DFT results

Ti4Ta4SiGe3 (Amm2)
functional: PBEsol
lattice constant a: 5.314 Å
lattice constant b: 5.314 Å
lattice constant c: 14.08 Å
density: 9.701 g/cm³
mean distance to the nearest neighbour: 2.607 Å
shortest distance from Ge to its first shell of neighbours: 2.583 Å

VPt₂Se₄Te₂ (#12)
functional: r2SCAN+rVV10
lattice constant a: 6.670 Å
lattice constant b: 11.16 Å
lattice constant c: 5.503 Å
density: 8.217 g/cm³
mean distance to the nearest neighbour: 2.562 Å
β of the conventional cell: 93.04 °

Si₄C₃Ge (#121), uniaxial strain ∥ [001]: +0.8%
functional: r2SCAN
lattice constant a: 4.655 Å
lattice constant c: 9.300 Å
density: 3.642 g/cm³
mean distance to the nearest neighbour: 1.971 Å
shortest distance from Ge to its first shell of neighbours: 2.240 Å
longest distance from Ge to its first shell of neighbours: 2.240 Å

Ag₃SO₄F (#215)
functional: HSE06
lattice constant a: 5.057 Å
density: 5.632 g/cm³
mean distance to the nearest neighbour: 1.942 Å
mean distance from Ag to its 6 nearest neighbours: 2.521 Å

Rb₄SSe (#123), (001) in-plane biaxial strain of -1%
functional: r2SCAN
lattice constant a: 5.533 Å
lattice constant c: 7.981 Å
density: 3.078 g/cm³
mean distance to the nearest neighbour: 3.389 Å
shortest distance from Rb to its first shell of neighbours: 3.378 Å
longest distance from Rb to its first shell of neighbours: 4.104 Å

MgCd₄S₂Te₃ (#160)
functional: r2SCAN
lattice constant a: 4.428 Å
lattice constant c: 54.22 Å
density: 4.983 g/cm³
mean distance to the nearest neighbour: 2.636 Å

SnO2 (Pbca)
functional: HSE06
lattice constant a: 5.070 Å
lattice constant b: 9.983 Å
lattice constant c: 5.144 Å
density: 7.690 g/cm³
mean distance to the nearest neighbour: 2.066 Å
shortest distance from O to its first shell of neighbours: 2.032 Å
experiment: SnO2 (phase not stated): density = 6950 kg/m³ (tetragonal)

tetragonal perovskite SrRuO₃ (#140), (110) in-plane biaxial strain of +0.5%
functional: r2SCAN
lattice constant a: 5.520 Å
lattice constant c: 8.016 Å
density: 6.436 g/cm³
mean distance to the nearest neighbour: 2.102 Å
shortest distance from O to its first shell of neighbours: 1.976 Å
longest distance from O to its first shell of neighbours: 2.004 Å
experiment: unstrained SrRuO3 (orthorhombic perovskite, Pnma): density = 6518 kg/m³, or 6.518 g/cm³

Al3PSb2 (P3m1)
functional: r2SCAN
lattice constant a: 4.203 Å
lattice constant c: 20.66 Å
density: 3.735 g/cm³
mean distance to the nearest neighbour: 2.519 Å
shortest distance from Sb to its first shell of neighbours: 2.617 Å
longest distance from Sb to its first shell of neighbours: 2.668 Å

MgHf₂In₃ (#10)
functional: r2SCAN
lattice constant a: 4.194 Å
lattice constant b: 4.467 Å
lattice constant c: 7.140 Å
density: 9.425 g/cm³
mean distance to the nearest neighbour: 3.050 Å
mean distance from Mg to its 12 nearest neighbours: 3.115 Å

In₄Sn₃Pb (#21)
functional: PBEsol
remark: doubtful: the k-mesh, or the interpolation on it, may be too coarse
lattice constant a: 6.809 Å
lattice constant b: 9.081 Å
lattice constant c: 6.887 Å

Ba₂SnPbO₆ (#12), uniaxial strain ∥ [100]: +2%
functional: HSE06
lattice constant a: 10.47 Å
lattice constant b: 5.898 Å
lattice constant c: 5.973 Å
density: 7.764 g/cm³
mean distance to the nearest neighbour: 2.211 Å
shortest distance from Ba to its first shell of neighbours: 2.738 Å

Zr₂Ni₄ZnAl (#164)
functional: r2SCAN
lattice constant a: 4.068 Å
lattice constant c: 8.019 Å
density: 7.362 g/cm³
mean distance to the nearest neighbour: 2.502 Å

vacancy-ordered double perovskite Cs₂TeBr₆
functional: r2SCAN
lattice constant a: 11.06 Å
density: 4.285 g/cm³
mean distance to the nearest neighbour: 2.986 Å
experiment: a = 10.888 Å

Ga₂Al₂As₃Sb (#160)
functional: r2SCAN
lattice constant a: 4.094 Å
lattice constant c: 40.19 Å
density: 4.611 g/cm³
mean distance to the nearest neighbour: 2.477 Å

Ba₃CaTe₄ (#65), (001) in-plane biaxial strain of -2%
functional: r2SCAN
lattice constant a: 9.573 Å
lattice constant b: 13.53 Å
lattice constant c: 4.957 Å
density: 4.978 g/cm³
mean distance to the nearest neighbour: 3.341 Å
shortest distance from Ca to its first shell of neighbours: 3.253 Å